Ba(H2PO2)2 (Ccce): theory against experiment

Volume
- calculated, r2SCAN+D3(BJ): 12.95 Å³/atom
- calculated, rev-vdW-DF2: 13.27 Å³/atom
- calculated, r2SCAN+rVV10: 13.12 Å³/atom
- calculated, MACE-MPA-0+D3(BJ) (machine-learned potential): 13.7 Å³/atom
- lab: 13.64 Å³/atom (296 K, diffraction)